According to PBE, MnFeCoPd (Amm2, no. 38) has a density of states within about 0.2 eV of the Fermi level of 0.845 states/eV per atom, a spin polarisation near the Fermi level of -61.10 % and a largest spin moment on one atom of 3.580 μB.

According to HSE06@PBE, Pb2HfSnO6 (I4mm, no. 107) (P = 6 GPa) has a theoretical band gap of 3.50 eV.

According to GW (G0W0@PBE), SnTeO4 (Cmmm, no. 65) (P = 15 GPa) has a theoretical smallest direct gap of 2.818 eV.

At the PBEsol level, Zr3TiO8 (I-42m) (+2% biaxial strain in the (110) plane) shows a volume of 11.1 Å³ per atom.

At the r2SCAN level, Li2PdSe2 (Immm, no. 71) (remark: without LO-TO splitting) shows a highest zone-center phonon frequency of 421 cm⁻¹.

According to GFN1-xTB (tight binding), NbW3Se8 (P-6m2) (+3% biaxial strain in the (0001) plane, other dimensions held) has a density of states within about 0.4 eV of the Fermi level of 0.292 states/eV per atom, an energy relative to the unstrained cell of 18.31 meV/atom and a mean in-plane stress, positive in tension of 4.957 GPa.

According to MACE-MPA-0 (machine-learned potential), MnFeCo (I4mm, no. 107) has a volume of 11.2 Å³ per atom.

At the Stillinger-Weber (force field) level, Cd6S5Se (P3m1) (-0.8% biaxial strain in the (10-10) plane) shows a volume of 25.0 Å³ per atom.

At the PBE level, Co2Ag2As (Cccm, no. 66) shows a largest spin moment on one atom of 1.270 μB.

At the PBE level, MnFePtNi (P4mm) (+3% biaxial strain in the (100) plane) shows a density of states within about 0.4 eV of the Fermi level of 0.772 states/eV per atom and a largest spin moment on one atom of 3.633 μB.

At the HSE06 level, a free-standing 2D crystal of HfSnSe2S2 (-1.6% in-plane uniaxial strain perpendicular to the shortest lattice vector) shows a theoretical band gap of 0.30 eV.

According to GW (G0W0@PBE), h-BN (P63/mmc) (+1% uniaxial strain along [11-20]) has a theoretical smallest direct gap of 5.080 eV. Measurements on BN (hexagonal (layered), P63/mmc) find a smallest direct gap of 6.42 eV (film, 300 K, photocurrent excitation spectroscopy).

According to PBEsol, FePd (R-3m, no. 166) has a density of states within about 0.2 eV of the Fermi level of 0.845 states/eV per atom, a mean Fermi velocity of 3.897 10⁵ m/s, a spin polarisation near the Fermi level of -67.31 % and a largest spin moment on one atom of 2.864 μB. When FePd (CuAuI type, P4/mmm) is measured, the ordered moment is 2.85 μB (for Fe).

According to revPBE, Mn2AlNbS6 (R3, no. 146) has a density of states within about 0.2 eV of the Fermi level of 0.312 states/eV per atom, a spin polarisation near the Fermi level of -86.78 % and a largest spin moment on one atom of 3.792 μB.

At the PBEsol level, BaBiO2Br (I4mm, no. 107) (-1% axial strain in the [110] direction) shows an energy relative to the unstrained cell of 0.787 meV/atom and a uniaxial stress, positive in tension of -1.046 GPa.

According to PET-OMAD-S (machine-learned potential), NbWAl10 (R-3, no. 148) has a volume of 15.5 Å³ per atom.